First-principles data

Experiment gives LuVO4 (I41/amd) a band gap of 3.79 eV (normal-incidence reflectance maximum).
Q: What does G0W0 from r²SCAN give for zircon-type LuVO4 (with r2SCAN cell and atomic positions)?
A: The calculated energy gap is 4.90 eV.

Q: What does HSE06 give for KNiCoF6 (space group C2)?
A: The calculated energy gap is 3.10 eV.

Experimentally, AgGaS2 (I-42d) has a band gap of 2.55 eV (chalcopyrite).
Task: estimate the G0W0 from r²SCAN, plus r²SCAN's shift by spin-orbit coupling result for chalcopyrite AgGaS2 (with r2SCAN cell and atomic positions).
Answer: calculated energy gap 2.58 eV

Q: What does HSE06 give for KLi4Cu3Cl12 (space group Im-3)?
A: The calculated energy gap is 0.40 eV.

In the lab, Cs3Cu2I5 (Pnma) shows a band gap of 3.8 eV (single crystal).
Q: What does G0W0 from r²SCAN, plus r²SCAN's shift by spin-orbit coupling give for Cs3Cu2I5 (space group Pnma) (lattice parameters and atomic positions from r2SCAN+rVV10)?
A: The calculated energy gap is 4.52 eV.

Q: What does HSE06 give for KEu2F8 (space group C2/m)?
A: The calculated energy gap is 0.11 eV.

Task: estimate the GW (G0W0 from r²SCAN) result for stannite-type Cu2CdSiTe4.
Answer: calculated energy gap 1.35 eV

Q: What does HSE06 give for CoFeCr4S8 (space group F-43m)?
A: The calculated energy gap is 1.61 eV.

Q: What does GW (G0W0 from HSE06) give for ordered CdSnSb0.5As1.5 (space group C2)?
A: The calculated energy gap is 0.22 eV.

Q: What does HSE06 give for NaSrZnF6 (space group P312)?
A: The calculated energy gap is 0.89 eV.

As measured, ZnO (P63mc) has a band gap of 3.44 eV (0 K, direct).
Task: estimate the GW (G0W0 from r²SCAN) result for ZnO (space group R3m).
Answer: calculated energy gap 3.02 eV

In experiments on BaTiO3 (P4mm), the band gap is 3.2 eV.
Task: estimate the G0W0 from r²SCAN, plus r²SCAN's shift by spin-orbit coupling result for tetragonal BaTiO3 (with r2SCAN cell and atomic positions).
Answer: calculated energy gap 3.34 eV

In the lab, RuSb2 (Pnnm) shows a band gap of 0.29 eV (marcasite, single crystal, electrical resistivity).
Q: What does r²SCAN+DMFT at 600 K with a fixed double counting, paramagnetic give for marcasite-type RuSb2 (with r2SCAN cell and atomic positions)?
A: The calculated energy gap is 0.20 eV.

Q: What does HSE06 give for K3Ca2HfO6 (space group C2/m)?
A: The calculated energy gap is 0.19 eV.

Q: What does LAK give for ZrCl3 (space group P6_3/mcm)?
A: The calculated energy gap is 0.53 eV.

When AgBr (Fm-3m) is measured, the band gap is 2.8 eV (probably from optical gap).
Task: estimate the G0W0 from r²SCAN, plus r²SCAN's shift by spin-orbit coupling result for rock-salt AgBr (space group Fm-3m) (on the r2SCAN structure).
Answer: calculated energy gap 2.53 eV